At the hybrid DFT (HSE06) level, LiBaNbO₄ (I-4, no. 82) shows a theoretical direct gap E_g^dir of 6.58 eV, a calculated density of 4.30 g/cc and an energy above the lowest-energy combination of other phases of 42 meV/atom. According to DFT (r2SCAN), Cr5Te8 (P2/m) has a volume per atom of 26.6 A^3/atom. At the DFT (r2SCAN) level, Na₄TeO₅ (P-1, no. 2) shows a calculated density of 4.10 g/cc, an energy above the lowest-energy combination of other phases of -82 meV/atom and an E_coh of 3.78 eV/atom. According to r2SCAN+rVV10, Cs₆Fe₂O₅ (C2/m, no. 12) has a calculated density of 5.06 g/cc, an energy above the lowest-energy combination of other phases of -6 meV/atom and an E_coh of 3.68 eV/atom. At the DFT (r2SCAN) level, Ba₄CuO₅ (Immm, no. 71) shows a net magnetization of 0.00 μB per atom. According to DD-r2SCANH, ordered Na₀.₅Li₀.₅Si (C2/c, no. 15) has a DD-r2SCANH minimum direct gap minus fundamental gap of 0.21 eV. Experiment gives CaO (cubic, Fm-3m) a formation enthalpy of -151.9 kcal/mol. At the DFT (r2SCAN) level, B3 calcium oxide shows an enthalpy of formation of -2.98 eV/atom. At the r2SCAN with spin-orbit coupling level, BiTeI (P3m1) shows a r²SCAN single-axis weight of the spin polarisation at the bottom of the conduction band of 50 % and a r2SCAN VBM valley splitting of 0.000 meV. According to hybrid DFT (HSE06), LiAuI₃Br (Pc, no. 7) has a theoretical direct gap E_g^dir of 1.39 eV. According to DFT (r2SCAN), Mn₂NiGaSn (P-6m2, no. 187) has a calculated density of 7.29 g/cc, an energy above the lowest-energy combination of other phases of -5 meV/atom, an E_coh of 3.69 eV/atom and a Fermi-level density of states of 0.32 per eV per atom. Measurements on Ag2GeS3 (Cmc21) find a smallest direct gap of 2.13 eV (powder, UV-vis diffuse reflectance). At the hybrid DFT (HSE06) level, Ag₂GeS₃ (Cmc2₁, no. 36) shows a theoretical direct gap E_g^dir of 1.80 eV. According to DFT (r2SCAN), NiCr2Se4 (C2/m) has an enthalpy of formation of -0.69 eV/atom.